First-principles data

When rock-salt ZnO (space group Fm-3m) (at 12 GPa) is calculated with DFT (LDA), the elastic constant C44 is 89.09 GPa, the Poisson's ratio (Hill average) is 0.346, the longitudinal speed of sound in a polycrystal is 7.099 km/s, the transverse speed of sound in a polycrystal is 3.442 km/s and the elastic Debye temperature is 555.6 K. Experimentally, ZnO (P63mc) at ambient pressure has a longitudinal speed of sound of 6.33 km/s and a Debye temperature of 419 K (298 K, from elastic constants, sound velocities). Experimentally, ZnO (wurtzite, P63mc) at ambient pressure has a transverse speed of sound of 2.857 km/s (single crystal, 298 K, Hill average from single-crystal constants, ultrasonic pulse). Experimentally, ZnO (zincite, P63mc) at ambient pressure has a Poisson's ratio of 0.357 (polycrystal, 298 K, 99% dense, ultrasonic interferometry).
We ran DFT (PBEsol) on Li2CuSn (space group F-43m) and found that its density of states within about 0.2 eV of the Fermi level is 0.255 states/eV per atom, its mean Fermi velocity is 10.05 10⁵ m/s, its shear modulus (Hill average) is 36.73 GPa, its Young's modulus (Hill average) is 91.21 GPa, its elastic constant C11 is 82.71 GPa and its elastic constant C12 is 46.84 GPa.
We ran DFT (PBE) on Cu3AlIn2O6 (space group C2/m) (remark: doubtful: it includes the strain energy of another functional's geometry) and found that its formation energy is -1.36 eV/atom.
We ran SevenNet-0 (machine-learned potential) on Mo2CoNi (space group Pmmm) (remark: without LO-TO splitting) and found that its highest zone-center phonon is 219 cm-1.
We ran DFT (PBE) on V3HfCN3 (space group P4mm) (on the lattice of Ti3HfCN3) and found that its magnetic moment is 0.11 μB/atom.
When face-centered cubic Zr is calculated with DFT (LDA), the density of states within about 0.2 eV of the Fermi level is 1.433 states/eV per atom and the mean Fermi velocity is 5.102 10⁵ m/s.
We ran DFT (PBE) on GeC7 (space group P-43m) and found that its volume is 7.2 Å³/atom.
We ran DFT (LDA) on wurtzite BP (at 1.5 GPa) (remark: without LO-TO splitting) and found that its highest zone-center phonon is 825 cm-1. Measurements on BP (zinc blende, F-43m) at ambient pressure find a highest zone-centre phonon of 794 cm⁻¹ (300 K, Raman scattering).